First-principles data

formula, symmetry, functional, energy of formation [eV/atom], experiment
LiZn6Al17Te32, P2, HSE, -0.62, -
MgZn2Te3, I-4m2, r²SCAN+rVV10, -0.68, -
CsSc6Sb2Te7, P-31m, r²SCAN+rVV10, -1.31, -
Nd2CoNiSi2, P-4m2, r²SCAN+rVV10, -0.72, -
PbSn3O8, P2, r²SCAN, -1.61, -
Mn8Ge, Cmcm, r²SCAN, -0.04, -
FeCoSi2, P2_1/m, r²SCAN, -0.29, -
NaLa2AuO6, P2_1/c, HSEsol, -2.10, -
ordered Ba0.5Sr0.5Cu, Pmmn, r²SCAN, -0.01, -
ZrRhIr2PdAu, C2/m, r²SCAN, -0.52, -
CuZn4S4Cl, P213, r²SCAN, -0.88, -
Mg3V7C8, I4/m, r²SCAN, -0.35, -
BaBiSbTe, R3m, r²SCAN+rVV10, -0.88, -
Sr3Mn2O8, R-3m, r²SCAN, -2.54, -
ordered Sr0.5Ca0.5Mg2N2, P2_1/m, HSE, -0.70, -
Cs2AgYBr6, I4/m, r²SCAN+rVV10, -1.82, -
MgSc2Si2O8, P2_1/c, r²SCAN, -3.35, -
thorium nitride chloride, R-3m, r²SCAN+rVV10, -2.44, -
B33 ZrNi, Cmcm, r²SCAN, -0.46, "formation enthalpy = -101 kJ/mol (298 K, direct synthesis calorimetry)"
CsBa3La4Au12Zn4, P6/mmm, r²SCAN, -0.71, -
Na4Al3Ge20, Pm-3n, r²SCAN+rVV10, -0.08, -
Y3Pd15Bi2, P4/mmm, r²SCAN, -0.62, -
ScCoSi, P4/nmm, r²SCAN, -0.74, -
Na2LiSi2B6, P-3m1, r²SCAN+rVV10, -0.14, -
TiAl2Ge, I4/mmm, r²SCAN, -0.32, -
Ca6Sb2Te3, C2/m, r²SCAN+rVV10, -1.48, -
KLa3NiPtTe3, P-3m1, r²SCAN+rVV10, -1.39, -
ordered In0.5Ga0.5Te0.5Se0.5, P6_3mc, r²SCAN+rVV10, -0.53, -
MgSnS2, R-3m, r²SCAN+rVV10, -0.99, -
KSc2Hf3B8O2, P-3m1, r²SCAN, -1.46, -
KScO2, R-3m, r²SCAN+rVV10, -3.09, -
Li12OsMo5O24, P1, HSE, -2.06, -